Simulation summary

According to PBEsol, fully quasi-harmonic, L12 MgAl3 has a mean linear thermal expansion at 300 K in the full quasi-harmonic approximation by PBEsol of 23.0 10⁻⁶/K.

At the r²SCAN level, tetragonal LiBeAs in P4/nmm shows a lattice thermal conductivity in its best direction at 300 K by the Boltzmann equation in r2SCAN of 9.97 W/(m K), a free path beyond which half of the heat is carried at 300 K by the Boltzmann equation in r2SCAN of 17.8 nm, a mean lattice thermal conductivity with one isotope of each element at 300 K by the Boltzmann equation in r2SCAN of 8.21 W/(m K), a share of the heat-carrying phonons' scattering that is by four-phonon collisions at 300 K by the Boltzmann equation in r2SCAN of 9 %, a lattice thermal conductivity along a at 300 K by the Boltzmann equation in r2SCAN of 9.97 W/(m K) and a lattice thermal conductivity along b at 300 K by the Boltzmann equation in r2SCAN of 9.97 W/(m K).

According to PBEsol, at 300 K with vibrations, NaCl-type SnAs has a volume at 300 K with vibrations by PBEsol of 23.68 Å³ per atom.

At the r2SCAN, from the Fermi surface level, hexagonal Sc5Pt9Si7 in P-6 shows a mean plasma frequency of 1.39 eV.

At the r2SCAN+rVV10 level, hexagonal KMgAs in P63/mmc (remark: without LO-TO splitting) shows a highest zone-center phonon frequency of 311 cm⁻¹.

At the r²SCAN level, cubic LiZnSb in F-43m shows a highest zone-centre line's slope with pressure of 9.09 cm⁻¹ per GPa, a highest zone-centre line's Grüneisen parameter of 1.93, a highest Raman-active line's slope with pressure of 9.09 cm⁻¹ per GPa, a least Grüneisen parameter of a zone-centre line above 50 cm⁻¹ of 1.68, a bulk modulus under hydrostatic pressure of 51 GPa and a highest vibration at Γ, without the longitudinal shift of 242 cm⁻¹.

According to r²SCAN, cubic Cs2LiTlF6 in Fm-3m has a static dielectric constant of 11.7.

At the G₀W₀@r2SCAN (with r2SCAN's spin-orbit coupling added) level, hexagonal KGaGe in P63/mmc shows a calculated least direct gap by G0W0 with spin-orbit coupling of 0.91 eV and a calculated excess of the least direct gap over the band gap by G0W0 with spin-orbit coupling of 0.28 eV.

At the Boltzmann equation in r2SCAN, with Na's mass set to 39.1 level, tetragonal NaMgAs in P4/nmm (temperature: 300, mass of: Na, mass: 39.1) shows a share of the lattice thermal conductivity that is tunnelling between modes at 300 K by the Boltzmann equation in r2SCAN, with one element's mass changed of 7 %, a share of the heat-carrying phonons' scattering that is by four-phonon collisions at 300 K by the Boltzmann equation in r2SCAN, with one element's mass changed of 20 %, a free path beyond which half of the heat is carried at 300 K by the Boltzmann equation in r2SCAN, with one element's mass changed of 3.7 nm, a lattice thermal conductivity along a at 300 K by the Boltzmann equation in r2SCAN, with one element's mass changed of 2.34 W/(m K), a lattice thermal conductivity along b at 300 K by the Boltzmann equation in r2SCAN, with one element's mass changed of 2.34 W/(m K) and a lattice thermal conductivity along c at 300 K by the Boltzmann equation in r2SCAN, with one element's mass changed of 1.14 W/(m K).

At the r²SCAN level, tetra-auricupride (CuAu) shows a volume of 14.5 Å³ per atom. As measured, CuAu (P4/mmm) has a volume of 14.39 Å³/atom (diffraction).

At the r2SCAN, from the elastic constants level, omeiite (OsAs2) shows a longitudinal sound speed of a polycrystal of 5.71 km/s, a shear sound speed of a polycrystal of 3.48 km/s and a Debye temperature from the elastic constants of 441 K.

At the r²SCAN level, cubic CaZrF6 in Fm-3m (remark: without LO-TO splitting) shows a highest zone-center phonon frequency of 629 cm⁻¹. Experiment gives it a highest zone-centre phonon of 637 cm⁻¹ (powder, 295 K, micro-Raman).

At the HSE06 level, rhombohedral NaTlO2 in R-3m shows a calculated least direct gap of 1.95 eV.

At the r2SCAN+rVV10 level, Rb2HfF6 in P-3m1 shows a bulk modulus of 33 GPa.

At the r²SCAN level, monoclinic ScOF in P21/c shows a calculated band gap of 5.04 eV.

At the PBEsol level, YCuSe2 in R3m shows a mean width of the phonons, as a share of their frequency, at 300 K by the Boltzmann equation in PBEsol of 7.8 %, a lattice thermal conductivity in PBEsol at 300 K in the worst direction of 1.83 W/(m K), a ratio of the lattice thermal conductivity in PBEsol at 300 K in the best direction to that in the worst of 1.2, a lattice thermal conductivity in its best direction at 300 K by the Boltzmann equation in PBEsol of 2.14 W/(m K), a free path beyond which half of the heat is carried at 300 K by the Boltzmann equation in PBEsol of 37.4 nm and a mean lattice thermal conductivity with one isotope of each element at 300 K by the Boltzmann equation in PBEsol of 2.04 W/(m K).

According to a fit to the RPA's screening (on r2SCAN's bands), orthorhombic K2PbO3 in Cmc21 has an inverse range of the screening of 1.28 Å⁻¹.

According to PBEsol, rhombohedral La2CCl in R-3m has a resistivity at 300 K of 35.8 μΩ cm.

At the PBEsol level, cubic MgSnF6 in Fm-3m shows a volume of 15.5 Å³ per atom.

According to r2SCAN+rVV10, Cd3BeTe4 in P-43m has a density of 5.71 g/cm³, an energy above competing phases of 30 meV/atom and a cohesive energy of 2.71 eV/atom.

At the r2SCAN+rVV10 level, hexagonal KZnSb in P63/mmc shows a static dielectric constant of 12.4.

At the r²SCAN level, rhombohedral Th2CN in R-3m shows a volume of 18.4 Å³ per atom.

According to PBEsol, quasi-harmonic to first order, PaAs in Fm-3m has a mean linear thermal expansion from 300 to 1000 K by PBEsol of 7.0 10⁻⁶/K, a mean linear thermal expansion at 300 K by PBEsol of 6.2 10⁻⁶/K, a mean Grüneisen parameter at 300 K by PBEsol of 1.32 and a thermal pressure coefficient at 300 K by PBEsol of 2.31 MPa/K.

At the r²SCAN level, trigonal Cs2SnF6 in P-3m1 shows a net magnetic moment of 0.00 μB per atom.

According to r2SCAN+rVV10 with independent particles and r2SCAN+rVV10's gap, at 2000 nm, rhombohedral Ba2BiCl in R-3m (gap: own, wavelength: 2000, thickness: 500) has a refractive index at 2000 nm, if that lies below the direct gap of 2.86 and a birefringence at 2000 nm, if that lies below the direct gap of 0.011.

According to r2SCAN+rVV10, tetragonal Na2SnF6 in P42/mnm (remark: without LO-TO splitting) has a highest zone-center phonon frequency of 605 cm⁻¹.

According to r²SCAN, rhombohedral KInO2 in R-3m has an electronic permittivity by r2SCAN of 3.59.

According to HSE06, elpasolite Cs2LiYCl6 in Fm-3m has a calculated band gap of 6.33 eV. Experimentally, Cs2LiYCl6 (Fm-3m) has a band gap of 7.5 eV (estimate from optical spectroscopy).

According to anisotropic Eliashberg theory in r2SCAN, cubic NiHg in Pm-3m has a superconducting temperature by anisotropic Eliashberg theory in r2SCAN of 0.0 K.

At the r²SCAN level, Rb2GeF6 in P-3m1 (remark: without LO-TO splitting) shows a highest zone-center phonon frequency of 603 cm⁻¹.

At the r2SCAN+rVV10 level, RbPbI3 in Cmcm shows a mean electron effective mass of 0.45 electron masses.

According to anisotropic Eliashberg theory in PBEsol, A15 Mo3Pt in Pm-3n has a superconducting temperature by anisotropic Eliashberg theory of 9.2 K. In the lab, it shows a superconducting temperature of 8.8 K (A15).